DFT results

crystal; symmetry; case; measured; theory; result
Tl2CdSiS4; I-42m; -; -; r2SCAN+rVV10; "volumetric mass density 5.84 g/cm3; energy relative to competing phases 14 meV atom⁻¹; cohesive energy 3.60 eV/atom"
MnTiO3; R3c; -; density = 4.68 g/cm³ (LiNbO3 structure (MnTiO3-II)); r2SCAN+U; "volumetric mass density 4.65 g/cm3; energy relative to competing phases 37 meV atom⁻¹"
tetragonal Rb2US4; I4/mmm; -; -; HSE06; calculated minimum direct energy gap 1.38 eV
cubic RbTaO3; Pm-3m; -; -; PBE; enthalpy of formation -2.56 eV/atom
rhombohedral La2Fe5Ni12; R-3m; double counting: fixed, kelvin: 600; -; PBEsol+DMFT at 600 K with a fixed double counting; magnetic-ion PDOS normalized to the total DOS at the poorer DMFT gap edge (0 when the gap is absent or determined by a wide band) 0.0 %
monoclinic HgPtSe2; C2/m; -; -; r2SCAN+rVV10; energy relative to competing phases 83 meV atom⁻¹
Zr2SnO2Se4; P-3m1; -; -; r2SCAN+rVV10; net spin moment 0.00 Bohr magnetons per atom
cubic Na4SiS4; P-43m; -; -; PBE; compression modulus 23 GPa
trigonal Sr2NiH4; P-3m1; -; -; r2SCAN; enthalpy of formation -0.46 eV/atom
tetragonal Sm3Bi5; I4/mmm; -; -; PBEsol; ΔE(f → empty bands) in the Hubbard-I limit 6.1 eV
tetragonal Y4ScNi2Bi; I4/mcm; element: F; -; r2SCAN; unsigned volume change on fluorine uptake, per atom taken up 5.1 Å3
cubic perovskite AgMgF3; Pm-3m; -; -; r2SCAN; net spin moment 0.00 Bohr magnetons per atom
Tl2SnF6; Fm-3m; -; -; r2SCAN; "volumetric mass density 6.52 g/cm3; energy relative to competing phases 32 meV atom⁻¹; cohesive energy 3.84 eV/atom"
rutile-type FeF2; -; -; -; r2SCAN+U+rVV10; calculated minimum direct energy gap 3.05 eV
La2ZnSb4; I-4m2; -; -; r2SCAN; net spin moment 0.00 Bohr magnetons per atom
hexagonal RbCrF3; P-62m; -; -; r2SCAN+U; net spin moment 0.00 Bohr magnetons per atom
rhombohedral Li7PaO6; R3; -; -; r2SCAN; cell volume per atom 10.3 Å3/atom
rhombohedral CdCN2; R-3m; -; volume = 13.10 Å³/atom (diffraction); HSE06; cell volume per atom 13.3 Å3/atom
tetragonal Fe2BeSi2; I4mm; -; -; r2SCAN; net spin moment 0.00 Bohr magnetons per atom
tetragonal MgWO4; I4_1/amd; -; MgWO4 (P2/c): optical gap = 4.17 eV (at an unstated temperature, by ultraviolet–visible spectroscopy, on a sample made by solid-state reaction); r2SCAN; calculated minimum direct energy gap 4.96 eV
monoclinic NaHf2VF11; C2/m; -; volume = 14.25 Å³/atom (diffraction); PBE; cell volume per atom 14.8 Å3/atom
orthorhombic Hf2ZrBeN; Cmcm; -; -; r2SCAN; "rigidity modulus 101 GPa; Young's modulus 247 GPa"
orthorhombic LiBF4; Pmn2_1; -; -; PBE0; calculated bandgap energy 12.03 eV
orthorhombic LuSBr; Pmmn; -; -; an optimally tuned hybrid (PBE-based, with a spin-orbit correction); calculated lowest direct band gap minus fundamental band gap from the optimally tuned hybrid 0.00 eV
orthorhombic MgMoB3; Cmcm; no spin; -; r2SCAN; calculated bandgap energy 0.00 eV
tetragonal Ag2GaBS4; I-4; -; -; r2SCANh; "calculated minimum direct energy gap 2.96 eV; volumetric mass density 4.70 g/cm3; energy relative to competing phases 21 meV atom⁻¹"
α-B; -; -; B (amorphous): formation enthalpy = 3.77 kJ/mol, or 0.0391 eV/atom (298 K); PBE; enthalpy of formation 0.00 eV/atom
GdAl2Si2; P-3m1; -; -; r2SCAN; "rigidity modulus 45 GPa; Young's modulus 113 GPa"
LaPtGe; P63/mmc; -; -; r2SCAN; cell volume per atom 23.1 Å3/atom
rutile CoF2; -; -; ordered moment = 2.57 μB (rutile, powder, for Co, neutron diffraction); r2SCAN+U; "maximum local moment m_max 2.64 μB; saturation magnetization 0.00 T; energy change from FM to the most stable non-FM ordering -12 meV per magnetic atom"
tetragonal EuSO4; I-42m; -; -; PBEsol; ΔE(f → empty bands) in the Hubbard-I limit 3.7 eV
cubic ZrTiF6; Fm-3m; -; volume = 17.29 Å³/atom (diffraction); r2SCAN; cell volume per atom 17.3 Å3/atom